Computed values

Formula & Symmetry & Functional & Volume [Å³/atom] & experiment \\
\hline
FeBr$_{2}$ & R$\bar{3}$m & r2SCAN+rVV10 & 25 & FeBr2 (P-3m1): volume = 25.63 Å³/atom (293 K, diffraction) \\